First-principles data

## CoNi₃Pt(110) surface (space group I4mm, tetragonal), 7.3-Å-thick slab
EAM (force field) results
surface energy per unit area: 2.18 J/m²

## AlIn₂Sc₅ (space group I4/mmm, tetragonal)
PBEsol results
incompressibility: 70 GPa

## BaMoO₆Sb (space group P312, trigonal), neutral antimony self-interstitial (Sbᵢ), 27 atoms per supercell
HSE12 results
mean density of states in a window of roughly ±0.4 eV centred on EF: 0.001 states/eV per atom

## Y4Al3Zn3 (space group Amm2)
r2SCAN results
mean density of states in a window of roughly ±0.4 eV centred on EF: 0.634 states/eV per atom
mixing enthalpy with respect to Cmcm Y₂Al₃ and Cmcm Y₂Zn₃: -15.39 meV/atom

## MgSnZr₂ (space group I4/mmm, tetragonal), neutral magnesium antisite on the tin site (Mg(Sn)), 36-atom host supercell, chemical potentials taken from the elemental phases
HSE06 results
remark: doubtful: it includes the strain energy of another functional's geometry
formation energy: 2.18 eV

## CeSb (space group Fm-3m), (001) surface, 9.4 Å film
PBEsol+SOC results
surface energy per unit area: 0.69 J/m²

## Li2PtO3 (space group C2/m)
TASK results
theoretical widest band gap in the vicinity of the Fermi level: 2.649 eV
theoretical highest occupied to lowest unoccupied eigenvalue gap: 2.649 eV
measured: band gap 2.3 eV (UV-visible reflectance)

## CrRh₂Sn (space group P4/mmm, tetragonal), cobalt substitutional on chromium (Co(Cr)), 1-in-8 replacement
r2SCAN results
unit-cell parameter a: 4.157 Å
unit cell dimension c: 3.532 Å
average of the 12 shortest interatomic distances from the doping site: 2.785 Å
relative variation of the volume per atom: -0.489 %

## blue gold (AuIn₂), antimony substitutional on indium (Sb(In)), 1-in-16 replacement
v2-sregTM results
mean density of states in a window of roughly ±0.4 eV centred on EF: 0.342 states/eV per atom

## Ag2Ga2SeTe3 (space group C2), Sb substituting for Te (site 2 of 2), 1 in 12
OFR2 results
remark: doubtful: the moment doesn't fit the electron count, so bands are partly filled on this k-mesh
net spin magnetic moment per cell: 0.890 μB
max. atomic spin moment ms: 0.174 μB

## Sc3Hf5N8 (space group R-3m)
PBEsol results
ΔHf: -2.03 eV per atom

## MoN₂Zr(10-10) surface (space group P31m, trigonal), 10.6-Å-thick slab
HISS results
theoretical direct gap Eg,dir: 0.221 eV

## CaZrF₆ (calcium hexafluorozirconate) (space group Cmme, orthorhombic), neutral calcium antisite on the zirconium site (Ca(Zr)), 32 atoms per supercell
BEEF-vdW results
remark: doubtful: the cell's symmetry or starting geometry may have kept it from a lower structure
max. atomic spin moment ms: 0.246 μB

## INaO₄(001) surface (space group C2/c, monoclinic), 11.7-Å-thick slab
PBEsol results
electron affinity (EA): 6.21 eV

## 1T-silicon ditelluride, palladium substitutional on silicon (Pd(Si)), 1-in-9 replacement
r2SCAN results
remark: doubtful: it includes the strain energy of another functional's geometry
substitution energy: -1.54 eV

## Ca₂CuO₆Ru (space group R3, rhombohedral)
r2SCAN results
remark: doubtful
ΔHf: -1.93 eV per atom

## Co₃PtSc₂ (space group R-3m, rhombohedral), zinc substitutional on cobalt (Zn(Co)), 8.33% Zn substitution
HSE12s results
mean density of states in a window of roughly ±0.4 eV centred on EF: 0.401 states/eV per atom
spin polarisation near the Fermi level: -7.35 %
net spin magnetic moment per cell: 16.15 μB
max. atomic spin moment ms: 2.201 μB

## Cs2VF4 (space group I4/mmm), Cl substituting for F (next to 1 V), 1 in 20
PBEsol results
remark: not the ground state
theoretical widest band gap in the vicinity of the Fermi level: 0.569 eV
theoretical highest occupied to lowest unoccupied eigenvalue gap: 0.569 eV

## NbS₆Sn₂, neutral sulfur vacancy (V(S)) (next to 1 Nb and 2 Sn) in a sheet, 27 atoms per supercell
PBEsol results
distance between the outermost atomic planes: 3.201 Å
mean outward relaxation of the nearest neighbours around the defect: 0.057 Å
maximum change in position of a host atom: 0.436 Å

## Mn₃Si (trimanganese silicide) (space group Fm-3m, cubic), lutetium substitutional on manganese (Lu(Mn)) (next to 8 Mn), 1-in-24 replacement
PBEsol+DMFT results
highest long-lived on-site d-electron moment in the paramagnetic (PM) phase: 2.387 μB
max. d-shell μ_inst: 2.812 μB

## Mg₃N₃W (space group Cmcm, orthorhombic)
PBEsol results
volume per atom: 11.4 Å³ per atom

## Sr4Pt2Au (space group R-3m), (10-11) surface, 8.8 Å film
PBEsol results
surface energy per unit area: 0.57 J/m²

## HfNTi₂(100) surface (space group Cmmm, orthorhombic), 6.8-Å-thick slab
r2SCAN results
WF: 4.17 eV

## BiNiTe (space group P3m1, trigonal), phosphorus substitutional on bismuth (P(Bi)), 1-in-9 replacement
r2SCAN results
mean density of states in a window of roughly ±0.4 eV centred on EF: 0.420 states/eV per atom

## TiSiO₄ (titanium orthosilicate) (space group F-43m, cubic), hafnium substitutional on titanium (Hf(Ti)), 12.5% Hf substitution
HSE06 results
theoretical widest band gap in the vicinity of the Fermi level: 5.928 eV
theoretical highest occupied to lowest unoccupied eigenvalue gap: 5.928 eV

## wurtzite-stannite Ag₂S₄SiZn(010) surface, 13.8-Å-thick slab
mBEEF results
remark: doubtful: it includes the strain energy of another functional's geometry
surface energy per unit area: 0.17 J/m²

## BaPd₆Sb₄ (space group P-6m2, hexagonal), arsenic substitutional on antimony (As(Sb)) (9-fold site), 1-in-12 replacement
LDA results
remark: doubtful: it includes the strain energy of another functional's geometry
substitution energy: 0.39 eV

## IrSnSrZn(11-20) surface (space group R3m, rhombohedral), 4.4-Å-thick slab
MACE-MPA-0 (machine-learned potential) results
surface energy per unit area: 0.70 J/m²

## As₄Ca₃Pd₂ (space group C2/m, monoclinic), neutral calcium antisite on the palladium site (Ca(Pd)), 36-atom host supercell, chemical potentials taken from the elemental phases
rev-vdW-DF2 results
remark: doubtful: it includes the strain energy of another functional's geometry
formation energy: 0.32 eV

## Al₃IrMg₂ (space group R-3m, rhombohedral), silver substitutional on iridium (Ag(Ir)), 1-in-8 replacement
HSE06 results
mean density of states in a window of roughly ±0.4 eV centred on EF: 0.300 states/eV per atom

## GeNi₉Sb₂ (space group P4/mmm, tetragonal), platinum substitutional on nickel (Pt(Ni)) (site 4 of 4), 5.56% Pt substitution
r2SCAN results
unit-cell parameter a: 3.676 Å
unit cell dimension c: 10.94 Å
average of the 12 shortest interatomic distances from the doping site: 2.632 Å
relative variation of the volume per atom: 2.150 %

## Al₁₂W (space group Im-3, cubic), titanium substitutional on tungsten (Ti(W)), 1-in-4 replacement
r2SCAN results
substitution energy: 0.39 eV